Simulation summary

Calculations on ZnO [F-43m] (+3.38% shear strain between [001] and [110]) with DFT-HSE06 yield a calculated Eg of 2.18 eV. Experimentally, unstrained ZnO (zinc blende, F-43m) has a band gap of 3.27 eV.
With DFT-HSE06, we obtain for GeTiO4 [Pmmm] (on the lattice of GeSiO4) a calculated Eg of 3.52 eV.
With HSE06+D3, we obtain for Sn3S2Se4 [P-3m1, trigonal] (+1.5% biaxial strain parallel to (0001)) a calculated Eg of 1.57 eV.
With r2SCAN+rVV10, we obtain for AgRh2Y3 [P4/mmm, tetragonal] (lattice fixed to that of Sc3Rh2Ag) a calculated Eg of 0.00 eV.
Calculations on BaRbAs [F-43m, cubic] with MGGAC yield a calculated Eg of 1.62 eV.
Calculations on Sc2AsSe [P63/mmc, hexagonal] (lattice fixed to that of Sc2AsTe) with HISS yield a calculated Eg of 0.00 eV.
With HISS+SOC, we obtain for BaRa3O4 [Cmmm, orthorhombic] a calculated Eg of 3.33 eV.
With DFT-HSE06, we obtain for molybdenum monophosphide (MoP) [P-6m2, hexagonal] (+1% biaxial strain parallel to (0001)) a calculated Eg of 0.00 eV. Experimentally, unstrained MoP (P-6m2) has a band gap of 0 eV (a metal, no gap).